Crystal  Space group  System  experiment  Theory  Remark  Result
LuInN₂  P4/mmm, no. 123  -  -  MACE-MPA-0 (machine-learned potential)  without LO-TO splitting  highest zone-center phonon frequency 466 cm-1
Rb₂Y₂S₃O  Pm, no. 6  -  -  MACE-MPA-0 (machine-learned potential)  -  bulk modulus 39 GPa
Gd₂NClI₂  P4̄m2, no. 115  -  -  DFT (PBEsol)  -  density 6.623 g/cm³; mean distance to the nearest neighbour 2.859 Å; lattice constant a 4.790 Å; lattice constant c 6.752 Å; mean distance from the Gd site to its 4 nearest neighbours 2.646 Å
Sr₂ZrRuO₆  I4/m, no. 87  pressure: 4.5 GPa  -  DFT (PBEsol)  -  density of states within about 0.2 eV of the Fermi level 0.256 states/eV per atom; spin polarisation near the Fermi level -90.51 %; largest spin moment on one atom 1.382 μB
WMo₂GeSi₅  Cm, no. 8  -  -  r2SCAN meta-GGA  -  density 7.945 g/cm³; mean distance to the nearest neighbour 2.588 Å; lattice constant a 12.06 Å; lattice constant b 4.565 Å; lattice constant c 4.550 Å; β of the conventional cell 100.7 °
TaWTi₂N₄  P3m1, no. 156  +1.6% [0001] uniaxial strain  -  DFT (PBEsol)  -  lattice constant a 2.867 Å; lattice constant c 22.49 Å; density 10.71 g/cm³; mean distance to the nearest neighbour 2.162 Å; shortest distance from Ta to its first shell of neighbours 2.204 Å; longest distance from Ta to its first shell of neighbours 2.231 Å
Ba₂HgCuO₄  P4/mmm, no. 123  -  a = 3.885, c = 9.526 Å  DFT (PBEsol)  -  density 6.938 g/cm³; mean distance to the nearest neighbour 2.150 Å; lattice constant a 3.871 Å; lattice constant c 9.626 Å; mean distance from the Cu site to its 4 nearest neighbours 1.936 Å
rock-salt CdS  Fm-3m  -  CdS (β): band gap 2.5 eV (single crystal)  GW (G0W0 from PBE)  -  calculated band gap 1.25 eV
SnTi₃N₄Cl₄  Cmm2, no. 35  -  -  PET-OMat-S+D3(BJ) (machine-learned potential)  -  volume 17.2 Å³/atom
BiSbTe₂Se  -  freestanding sheet  -  r2SCAN meta-GGA  doubtful  electron affinity 4.76 eV
half-Heusler ZrCoSb  F-43m  -  -  DFT (PBE)  -  mean electron effective mass 1.75 m_e
TiZr₂TaSi₄  Pmmm, no. 47  -  -  PET-OMAD-S (machine-learned potential)  -  lowest optical phonon at the zone centre (negative if imaginary) -56.62 cm⁻¹
La₂PbSnO₆  R3̄, no. 148  under biaxial strain of +2% in the (0001) plane, other dimensions fixed  -  DFT (PBEsol)  -  energy relative to the unstrained cell 10.73 meV/atom; mean in-plane stress, positive in tension 5.495 GPa
TiGa₃  Pm3̄m, no. 221  -  -  DFT (PBEsol)  -  density of states within about 0.2 eV of the Fermi level 0.549 states/eV per atom
sodium chromium oxide (NaCrO₂)  C2/m, no. 12  -  -  SevenNet-0 (machine-learned potential)  -  volume 10.8 Å³/atom
Na₃CuO₂  Ibam, no. 72  ε_biax = -1.6% in the (001) plane  -  PET-OMat-S (machine-learned potential)  -  volume 13.8 Å³/atom
In2Ga6Te3Se5  P3m1  at 0.5 GPa  -  r²SCAN+D3(BJ)  -  calculated smallest direct gap 0.823 eV
Cd₂Hg₃Se₂Te₃  Imm2, no. 44  ε_biax = -3% in the (001) plane  -  DFT (PBEsol)  -  volume 31.5 Å³/atom
CaZrSi₂  Amm2, no. 38  under biaxial strain of +2% in the (001) plane, other dimensions fixed  -  PET-OMat-S (machine-learned potential)  -  energy relative to the unstrained cell 11.06 meV/atom; mean in-plane stress, positive in tension 4.203 GPa
wurtzite GaN  P63mc  -  band gap 3.4 eV (wurtzite, optical)  GW (G0W0 from PBE)  -  calculated band gap 3.11 eV
Li2SnWO6  R3  -  -  PET-OMat-S (machine-learned potential)  -  lowest optical phonon at the zone centre (negative if imaginary) 136.9 cm⁻¹
Ba₂OSe  P3m1, no. 156  cell parameters taken from Ba₂OTe  -  DFT (PBE)  doubtful  hole mass (harmonic mean over directions) 3.032 m_e
SrCaRu₂O₆  Amm2, no. 38  +1.6% [001] uniaxial strain  -  MACE-MPA-0 (machine-learned potential)  -  energy relative to the unstrained cell 1.379 meV/atom; uniaxial stress, positive in tension 2.306 GPa
MnGeS2  C2/m  -1.5% biaxial strain in the (001) plane  -  LDA+U  -  largest spin moment on one atom 4.364 μB